Task: estimate the PBEsol result for cubic Ge1 Ti1 (#216) (remark: without LO-TO splitting).
Answer: highest-frequency Γ mode without LO–TO splitting 254 cm⁻¹

Q: What does PBEsol give for rhombohedral Al1 As1 In1 P1 (#160) (remark: without LO-TO splitting)?
A: The highest-frequency Γ mode without LO–TO splitting is 377 cm⁻¹.

Task: estimate the PBE result for rhombohedral Co1 S3 Sn1 (#161) (treated as non-magnetic).
Answer: lattice parameter a 6.223 Å, lattice constant c 16.28 Å, volumetric mass density 4.999 g/cm³ and mean nearest-neighbor separation 2.356 Å

Task: estimate the PBEsol result for cubic potassium hexachloromolybdate(IV) (#225).
Answer: volume per atom 25.6 A^3/atom
In experiments on it, the volume is 26.55 Å³/atom (diffraction).

Task: estimate the PBEsol result for a two-dimensional crystal of Bi2 Pb1 Te4.
Answer: conduction band minimum below the vacuum level 4.42 eV

Task: estimate the HSE06@PBE result for tetragonal Al2 La1 O6 Y1 (#121).
Answer: theoretical energy band gap 5.46 eV

Task: estimate the PBEsol result for tetragonal bilayer strontium ruthenate.
Answer: lattice parameter a 3.902 Å, lattice constant c 20.30 Å, volumetric mass density 6.199 g/cm³ and mean nearest-neighbor separation 2.107 Å
When it is measured, a = 3.89, c = 20.552 Å (Sr3Ti2O7 type).

Q: What does rev-vdW-DF2 give for monoclinic F2 O1 Sn2 (#12)?
A: The distance from oxygen to the closest atom in its first coordination shell is 2.079 Å and the longest center-to-vertex distance in the O coordination polyhedron is 2.126 Å.

Task: estimate the PBE+D3(BJ) result for hexagonal Bi1 Se4 Ta1 (#187) (at the lattice parameters of BiTaS4).
Answer: mean nearest-neighbor separation 2.714 Å and ⟨d⟩ from the Se site to its 3 NNs 2.714 Å

Task: estimate the PBE result for MgCd2ZnSe4 (I-4) (+1.2% biaxial strain in the (001) plane).
Answer: volume per atom 27.6 A^3/atom

Q: What does PBE+D3(BJ) give for HfSSe (P3m1) (-4.5% uniaxial strain along [0001], other dimensions held)?
A: The ΔE vs. the undeformed cell is 8.649 meV atom⁻¹ and the uniaxial stress (tension positive) is -2.906 GPa.

Q: What does PBEsol give for In2PAs (P-4m2)?
A: The elastic tensor component C44 is 37.57 GPa, the Poisson's ratio (Hill) is 0.291, the theoretical Vickers hardness (Hv, empirical model) is 4.272 GPa, the aggregate compressional wave velocity VP is 4.298 km s⁻¹, the polycrystalline transverse sound velocity is 2.332 km s⁻¹ and the Debye temperature (elastic) is 258.9 K.

Q: What does MACE-MPA-0 (machine-learned potential) give for tetragonal O6 Sc2 Sr1 Zr1 (#123)?
A: The ΔEf is -3.00 eV/atom.

Task: estimate the AIREBO (force field) result for cubic carbon (#227) (biaxial ε∥ = -1%, (001) plane).
Answer: ΔE vs. the undeformed cell 4.358 meV atom⁻¹ and average in-plane normal stress (+ tensile, − compressive) -12.64 GPa

Q: What does PET-OMAD-S (machine-learned potential) give for tetragonal O6 S1 W1 (#123)?
A: The volume per atom is 11.9 A^3/atom.

Task: estimate the PBEsol result for MoSi (Cmmm).
Answer: theoretical energy band gap 0.00 eV

Q: What does PBEsol give for cubic Cd1 Ga4 O8 Zn1 (#216) (at the lattice parameters of CdZnIn4O8)?
A: The bulk modulus is 62 GPa.

Task: estimate the GFN1-xTB (tight binding) result for Sn2Si3Ge5 (R3m).
Answer: lowest zone-center optical phonon frequency (negative if imaginary) 27.71 cm⁻¹

Task: estimate the PBEsol result for monoclinic Ba2 La1 Nb1 O6 (#12) (biaxial ε∥ = +1%, (001) plane).
Answer: directionally averaged hole effective mass (harmonic mean) 1.583 m_0, ΔE vs. the undeformed cell 1.546 meV atom⁻¹ and average in-plane normal stress (+ tensile, − compressive) 1.698 GPa

Task: estimate the r2SCAN result for tetragonal Ge1 Si14 Sn1 (#111) (ε_[001] = +3%, uniaxial).
Answer: ΔE vs. the undeformed cell 7.581 meV atom⁻¹ and uniaxial stress (tension positive) 3.906 GPa

Task: estimate the WC result for monoclinic Bi2 F8 Na1 Rb1 (#10).
Answer: volume per atom 16.5 A^3/atom

Q: What does PBE give for trigonal Al2 As1 Ga1 Sb2 (#156)?
A: The volume per atom is 27.8 A^3/atom.

Q: What does PBEsol give for hexagonal silver(I) chloride (#186) (remark: doubtful)?
A: The one-third of the trace of the high-frequency dielectric tensor is 4.190 and the long-wavelength index of refraction (isotropic average) is 2.047.
As measured, AgCl (Fm-3m) has an electronic permittivity of 3.97. As measured, AgCl (cubic, Fm-3m) has a refractive index of 2.071 (293 K).

Q: What does r2SCAN give for CsKMn2F8 (P4/n)?
A: The magnetic moment is 0.67 μB per atom.

Task: estimate the PET-MAD-S 1.6 (machine-learned potential) result for trigonal Mg1 Pb2 S3 (#164).
Answer: bulk modulus 62 GPa

Task: estimate the PBE result for K2SnF6 (P-3m1).
Answer: bulk modulus 24 GPa

Q: What does PBEsol give for cubic Bi1 Cd1 Li1 (#216)?
A: The ΔEf is -0.26 eV/atom.

Q: What does PBE give for rhombohedral As2 Ga7 P5 (#160)?
A: The directionally averaged hole effective mass (harmonic mean) is 0.160 m_0, the G_VRH is 48.02 GPa, the E_VRH is 117.8 GPa, the elastic tensor component C11 is 143.7 GPa and the elastic tensor component C12 is 40.44 GPa.

Q: What does r2SCAN give for yttrium hafnate pyrochlore (ε_[001] = -2%, uniaxial)?
A: The ΔE vs. the undeformed cell is 4.632 meV atom⁻¹ and the uniaxial stress (tension positive) is -5.587 GPa.

Task: estimate the PBE+D3 result for Ga2Al2B3As7 (I-4m2) (at 5 GPa) (remark: doubtful).
Answer: electron effective mass m* 0.31 m_0

Q: What does r2SCAN give for Th2PO2I (P4mm) (remark: without LO-TO splitting)?
A: The highest-frequency Γ mode without LO–TO splitting is 490 cm⁻¹.

Q: What does MACE-MPA-0+D3(BJ) (machine-learned potential) give for orthorhombic Al1 Ga1 N2 (#31)?
A: The G_VRH is 107.7 GPa, the E_VRH is 269.9 GPa, the Poisson's ratio (Hill) is 0.253, the theoretical Vickers hardness (Hv, empirical model) is 16.27 GPa, the aggregate compressional wave velocity VP is 8.281 km s⁻¹ and the polycrystalline transverse sound velocity is 4.764 km s⁻¹.